DFT results

## Ti₄Ag₃ (space group I4/mmm)
EAM (force field) results
bulk elastic modulus: 96 GPa

## YSc₃In₂N₆ (space group Amm2), -3.6% biaxial strain in the (001) plane
r²SCAN results
remark: doubtful: two programs disagree under PBEsol
hole effective mass (harmonic mean over directions): 0.519 m_e

## Pb2FeH6 (space group Fm-3m)
DFT-LDA results
E_form: 0.03 eV atom⁻¹

## TbCuC2 (space group Amm2)
GGA-PBEsol results
E_form: -0.08 eV atom⁻¹

## PdS (space group P63/mmc), -1% biaxial strain in the (0001) plane
MACE-MPA-0 (machine-learned potential) results
E_strain: 0.572 meV per atom
mean in-plane stress (negative in compression): -0.502 GPa

## wurtzite aluminum phosphide (space group P6₃mc), -2.25% biaxial strain in the (0001) plane
HSE results
theoretical electronic band gap: 2.61 eV
experimental value: unstrained AlP (F-43m): band gap 2.45 eV (300 K, indirect absorption edge)

## ilmenite-type zinc metasilicate (space group R3̄), +3.6% uniaxial strain along [0001]
HSE results
mean transverse strain ε_trans: -0.421 %

## RuIrNi4Al2C (space group P4/mmm), +1.2% uniaxial strain along [110]
DFT-LDA results
theoretical electronic band gap: 0.00 eV

## Eu₃SnZnTe₅ (space group R3m), at 0.5 GPa
GGA-PBEsol results
net magnetization: 2.10 Bohr magnetons per atom

## Fe₆Cu₃PdNi₂ (space group P4/mmm), -2.25% biaxial strain in the (001) plane, other dimensions held
GGA-PBEsol results
nearest-neighbor distance averaged over all atoms: 2.461 Å
shortest Ni–neighbor distance in the first coordination shell: 2.451 Å
maximum distance from Ni to its first-shell neighbors: 2.471 Å

## Ga₃B₃P₂Sb₄ (space group Cm)
r²SCAN results
density: 5.424 g/cc
nearest-neighbor distance averaged over all atoms: 2.211 Å
a-axis lattice constant: 6.681 Å
cell parameter along the b axis: 11.62 Å
c: 6.551 Å
lattice angle β of the conventional cell: 107.9 deg

## D022 VPd3 (space group I4/mmm)
PBEsol+DMFT results
largest long-lived d-shell local moment in the paramagnetic state: 1.051 μB
max. d-shell μ_inst: 2.207 μB
quasiparticle mass renormalization: 1.819

## Al₄InP₂Sb₃ (space group Imm2), -0.75% uniaxial strain along [001]
GGA-PBEsol results
hole effective mass (harmonic mean over directions): 0.195 m_e
E_strain: 0.265 meV per atom
longitudinal stress in uniaxial tension (+) or compression (−): -0.419 GPa

## Sn9Si2C (space group P3m1), -1.6% uniaxial strain along [1-100]
PET-MAD-S 1.6 (machine-learned potential) results
E_strain: 1.251 meV per atom
longitudinal stress in uniaxial tension (+) or compression (−): -0.886 GPa

## K₂GeI₄ (space group I4/mmm)
GGA-PBEsol results
wavenumber of the lowest-lying optical phonon at the Brillouin zone centre (negative if imaginary): -25.31 cm-1

## C₁₇H₂₂B₁₀ (space group P1̄)
DFT-LDA results
theoretical smallest direct gap: 2.025 eV